Calculated properties

PBEsol gives orthorhombic Bi2 Cs1 Pt2 Rb3 Sb2 in No. 38 (1 + 1 superlattice) an atomic volume of 36.3 A^3/atom.
HSE06 predicts that monoclinic Pb3 S1 Se1 Sn3 Te4 in No. 6 (1 + 1 superlattice) has an atomic volume of 31.7 A^3/atom.
LAK predicts that Hf4MnFeIr2 in P4/mmm (1 + 1 superlattice) has an atomic volume of 17.1 A^3/atom.
HSE06 gives orthorhombic Ge1 Sn1 Y2 in No. 38 (1 + 1 superlattice) an atomic volume of 25.0 A^3/atom.
PET-OMat-S (machine-learned potential) predicts that NbAlCo4 in F-43m (1 + 1 superlattice) has an atomic volume of 12.2 A^3/atom.
rev-vdW-DF2 gives monoclinic Ge4 S1 Se1 Te2 in No. 6 (1 + 1 superlattice) an atomic volume of 26.4 A^3/atom.
SOGGA predicts that trigonal Na2 S1 Se1 Sr1 in No. 164 (4 + 4 superlattice) has an atomic volume of 25.5 A^3/atom.
TPSS predicts that cubic Au1 Pd1 in No. 221 (1 + 1 superlattice) has an atomic volume of 16.2 A^3/atom.
SevenNet-l3i5 (machine-learned potential) predicts that tetragonal Au1 Ba1 P1 in No. 119 has an atomic volume of 26.6 A^3/atom.
LDA predicts that tetragonal Mn1 Ni6 Pt1 in No. 123 (2 + 2 superlattice) has an atomic volume of 10.8 A^3/atom.
SOGGA gives orthorhombic Cu1 La1 Si1 Zn2 in No. 44 an atomic volume of 17.5 A^3/atom.
SCAN+rVV10 predicts that trigonal As1 Cu3 P1 Y1 in No. 156 (1 + 1 superlattice) has an atomic volume of 15.1 A^3/atom.
PET-OMAD-S (machine-learned potential) gives monoclinic Rh1 V2 in No. 12 an atomic volume of 13.1 A^3/atom.
r²SCAN gives tetragonal Au1 Cu1 Ga2 Ta8 in No. 89 (1 + 1 superlattice) an atomic volume of 16.9 A^3/atom.
SevenNet-0 (machine-learned potential) gives orthorhombic Co4 Ge1 Si1 Y2 in No. 38 (1 + 1 superlattice) an atomic volume of 15.9 A^3/atom.
r²SCAN gives Cu3Si in Pmmn an atomic volume of 11.7 A^3/atom.
HSE06 predicts that orthorhombic Nb2 Ti1 in No. 63 has an atomic volume of 17.5 A^3/atom.
r²SCAN predicts that Cd2SiGeN4 in I-4 (1 + 1 superlattice) has an atomic volume of 12.5 A^3/atom.
r²SCAN gives tetragonal Ge2 Mn1 Nd2 Re1 in No. 115 (1 + 1 superlattice) (remark: doubtful: the cell isn't fully relaxed) an atomic volume of 21.2 A^3/atom.
WC predicts that Ta2VFe in P4/mmm has an atomic volume of 14.6 A^3/atom.
HSE06 gives tetragonal As1 Ga3 P2 in No. 119 an atomic volume of 21.1 A^3/atom.
r2SCAN+rVV10 gives SrCaF4 in P4/nmm (2 + 2 superlattice) an atomic volume of 14.6 A^3/atom.
PBEsol gives tetragonal As1 B2 P1 in No. 115 (3 + 3 superlattice) an atomic volume of 12.6 A^3/atom.
r²SCAN predicts that monoclinic Ca2 Hf1 Sb4 Ti1 in No. 10 (1 + 1 superlattice) has an atomic volume of 27.3 A^3/atom.
rev-vdW-DF2 predicts that monoclinic Al2 Br1 Cl1 S1 Se1 in No. 6 (2 + 2 superlattice) has an atomic volume of 25.4 A^3/atom.
EAM (force field) gives tetragonal Co1 Fe2 Pt3 in No. 123 an atomic volume of 12.8 A^3/atom.
MACE-MPA-0 (machine-learned potential) gives tetragonal Fe1 Ge2 La2 Ru1 in No. 115 (1 + 1 superlattice) an atomic volume of 21.9 A^3/atom.
PET-MAD-S 1.6 (machine-learned potential) predicts that orthorhombic B1 C2 Mo1 W1 in No. 25 (2 + 2 superlattice) has an atomic volume of 9.2 A^3/atom.
PBEsol gives HgCN2 in R-3m an atomic volume of 13.8 A^3/atom. Measurements on HgCN2 (P21/c) find a volume of 15.25 Å³/atom (diffraction).
HSE06 predicts that rock-salt CaO in Fm-3m has an atomic volume of 13.9 A^3/atom. When it is measured, the volume is 13.92 Å³/atom (298 K, diffraction).
PBEsol gives tetragonal Ga1 P1 in No. 136 an atomic volume of 21.2 A^3/atom. As measured, Ga1 P1 (F-43m) has a volume of 20.24 Å³/atom (diffraction).
optPBE-vdW gives HfNi2Si2 in I4/mmm an atomic volume of 13.8 A^3/atom.